DFT results

In experiments on unstrained SiO2 (P63/mmc), the volume is 15.23 Å³/atom (diffraction). MACE-MPA-0 (machine-learned potential) predicts that β-tridymite SiO2 (uniaxial strain ε = -2% along [1-100]) has an average volume per atom of 17 Å³/atom.
rev-vdW-DF2 gives rhombohedral GeSb2Te4 (space group R3m, no. 160) an average volume per atom of 31 Å³/atom.
r²SCAN predicts that orthorhombic LiMg2O4 (space group Imma, no. 74) has an average volume per atom of 10 Å³/atom.
Experiment gives HfN (Fm-3m) a volume of 11.53 Å³/atom (diffraction). PBEsol gives rock-salt HfN (space group Fm-3m) an average volume per atom of 11 Å³/atom.
Measurements on Y2O3 (Ia-3) find a volume of 15.07 Å³/atom (298 K, diffraction). RPBE predicts that Y2O3 (space group R-3c) has an average volume per atom of 15 Å³/atom.
Experimentally, unstrained BaZrO3 (Pm-3m) has a volume of 14.73 Å³/atom (diffraction). revPBE gives cubic BaZrO3 (space group Pm-3m, no. 221) (uniaxial strain ε = -2.4% along [111]) an average volume per atom of 15 Å³/atom.
As measured, unstrained NaO4I (I41/a) has a volume of 14.18 Å³/atom (diffraction). LDA gives tetragonal NaO4I (space group I41/a, no. 88) (uniaxial strain ε = -1.2% along [110]) an average volume per atom of 13 Å³/atom.
PBE+D3(BJ) gives trigonal HfPtS2Se2 (space group P3m1, no. 156) an average volume per atom of 22 Å³/atom.
As measured, unstrained MgI2 (P-3m1) has a volume of 34.18 Å³/atom (150 K, diffraction). SevenNet-l3i5+D3(BJ) (machine-learned potential) predicts that rhombohedral MgI2 (space group R-3m, no. 166) ((0001)-plane biaxial strain: -0.8%) has an average volume per atom of 33 Å³/atom.
PBEsol gives BaSrZr2O6 (space group P4/mmm) an average volume per atom of 14 Å³/atom.
In the lab, CuScO2 (P63/mmc) shows a volume of 12.79 Å³/atom (300 K, diffraction). PW91 predicts that CuScO2 (space group P-6m2) has an average volume per atom of 12 Å³/atom.
GFN1-xTB (tight binding) predicts that Ti5S8 (space group C2/m) (+2.4% biaxial strain in the (001) plane) (remark: doubtful: it relaxed to a cell whose proportions differ from the given one's by over 8%) has an average volume per atom of 18 Å³/atom.
PBEsol gives cubic Pb2AlTaO6 (space group Fm-3m, no. 225) an average volume per atom of 12 Å³/atom.
Experimentally, unstrained Sr3Ru2O7 (I4/mmm) has a volume of 12.96 Å³/atom (diffraction). MACE-MPA-0 (machine-learned potential) predicts that Ruddlesden–Popper Sr3Ru2O7 (space group I4/mmm, no. 139) (uniaxial strain ε = -1% along [100]) has an average volume per atom of 13 Å³/atom.
In the lab, YCo5 (P6/mmm) shows a volume of 14.02 Å³/atom (diffraction). PBE predicts that CaCu5-type YCo5 has an average volume per atom of 14 Å³/atom.
PET-OMat-S (machine-learned potential) predicts that monoclinic FeCo2NiB4 (space group Pm, no. 6) ((010)-plane biaxial strain: +1%) has an average volume per atom of 8 Å³/atom.